Computed values

At the r2SCAN+rVV10 level, Ca(BF<sub>4</sub>)F (C2/c, monoclinic) shows a calculated least direct gap of 7.64 eV.
At the HSE06 level, LiBH4 (I-4) shows a calculated least direct gap of 8.33 eV.
According to HSE06, Li<sub>4</sub>Zn<sub>3</sub>O<sub>5</sub> (C2, monoclinic) has a calculated least direct gap of 3.86 eV, a density of 4.17 g/cm³ and an energy above competing phases of 40 meV/atom.
According to r2SCAN, CsScV2O7 (R3m) has a calculated least direct gap of 3.17 eV.
According to HSE06, K<sub>3</sub>HBr<sub>2</sub> (P-3m1, trigonal) has a calculated least direct gap of 5.06 eV.
At the HSE06 level, Sr<sub>2</sub>AgPI<sub>2</sub> (P6<sub>3</sub>/mmc, hexagonal) shows a calculated least direct gap of 1.70 eV.
According to HSE06+D3, Y<sub>2</sub>CBr<sub>2</sub> (P-3m1, trigonal) has a calculated least direct gap of 1.61 eV and a density of 5.10 g/cm³.
At the HSE06 level, Cs2BaHg2F4 (C2/m) shows a calculated least direct gap of 1.70 eV.
At the HSE06 level, CaTh2CN2 (P-3m1) shows a calculated least direct gap of 0.68 eV.
When BiSeI (Pnma) is measured, the smallest direct gap is 1.39 eV (film, room-temperature photoluminescence peak). According to HSE06, bismuth selenide iodide (P2<sub>1</sub>/m, monoclinic) has a calculated least direct gap of 1.94 eV.
According to HSE06, Cs<sub>2</sub>ZnO<sub>2</sub> (I4/mmm, tetragonal) has a calculated least direct gap of 3.52 eV.
At the HSE06 level, magnesium chlorite (P2<sub>1</sub>/c, monoclinic) shows a calculated least direct gap of 4.64 eV.
According to HSE06, Hg<sub>3</sub>(SCN)<sub>2</sub> (C2/m, monoclinic) has a calculated least direct gap of 2.78 eV.
According to HSE06, Hg<sub>2</sub>GeS<sub>4</sub> (I-4, tetragonal) has a calculated least direct gap of 2.01 eV.
According to r2SCAN, CsGeAs3O6 (R3) has a calculated least direct gap of 3.39 eV.
According to HSE06, BaAg<sub>4</sub>Te<sub>3</sub> (P4/mmm, tetragonal) has a calculated least direct gap of 1.04 eV.